| compound | symmetry | system | method | V/N [Å3/atom] | experiment |
|---|---|---|---|---|---|
| TlAsTe2 | No. 166 | - | r²SCAN | 31.0 | - |
| AuSbTe | C2/c | - | r²SCAN | 28.4 | - |
| Ir2HgTe | No. 187 | - | r2SCAN+rVV10 | 19.3 | - |
| 1111-type CaFeAsH | - | - | r²SCAN | 15.9 | - |
| ZnW2O5Cl4 | I-4m2 | - | r2SCAN+D4 | 19.3 | - |
| FeNiAs | No. 189 | - | r²SCAN | 12.9 | - |
| CaLaO(BO3) | No. 62 | - | r²SCAN | 14.4 | - |
| PbIF (lead fluoroiodide) | No. 129 | - | HSE06+D3 | 25.3 | volume 26.33 Å³/atom (293 K, diffraction) |
| LaCu5P3 | No. 63 | - | r²SCAN | 14.9 | - |
| Mg2InSbO6 | R3 | - | r²SCAN | 11.2 | - |
| YNiZn | No. 189 | - | r²SCAN | 17.6 | - |
| TlI | Fm-3m | - | r2SCAN+rVV10 | 42.0 | TlI (Pm-3m): volume 36.99 Å³/atom (diffraction) |
| Li3N-type sodium nitride | - | - | r²SCAN | 19.9 | Na3N (Pm-3m): volume 26.37 Å³/atom (293 K, diffraction) |
| K3Pt2Tl3 | No. 189 | - | r2SCAN+rVV10 | 30.8 | - |
| Ta2Au7Cd6 | I4/mmm | no spin | r2SCAN+rVV10 | 18.3 | - |
| Li3Pt3H2 | No. 65 | - | GGA-PBEsol | 10.4 | - |
| Na2TlBS3 | No. 8 | - | r2SCAN+rVV10 | 21.5 | - |
| La3Lu4Pd2Ag3 | No. 123 | - | r²SCAN | 24.4 | - |
| MoP3 | No. 62 | - | r²SCAN | 16.1 | - |
| KPtTl | No. 11 | spin-unpolarized | r²SCAN | 30.1 | - |
| KAg5Se | No. 129 | - | r2SCAN+rVV10 | 20.3 | - |
| LiAlF4 (lithium tetrafluoroaluminate) | No. 216 | - | r²SCAN | 22.4 | - |
| ReTc | No. 51 | - | r²SCAN | 14.5 | - |
| Hg9O2 | No. 12 | - | r2SCAN+rVV10 | 21.5 | - |
| BaSrPb | No. 62 | - | r2SCAN+rVV10 | 41.5 | - |
| NaLiZn2P2 | P63mc | - | r2SCAN+rVV10 | 18.6 | - |
| V2O5 (vanadium pentoxide) | No. 9 | - | r2SCAN+rVV10 | 12.8 | V2O5 (Pmmn): volume 12.65 Å³/atom (diffraction) |
| WMoO4 | P21 | - | r²SCAN | 11.0 | - |
| Li2NiH4 | No. 123 | - | r²SCAN | 8.1 | - |
| LiGaGeS4 | No. 82 | - | r2SCAN+rVV10 | 21.4 | - |
| SrB2O4 (strontium metaborate) | No. 15 | - | r²SCAN | 12.3 | SrB2O4 (Pbcn): volume 12.26 Å³/atom (293 K, diffraction) |
| TlCu2Br3 | No. 63 | - | r²SCAN | 27.2 | - |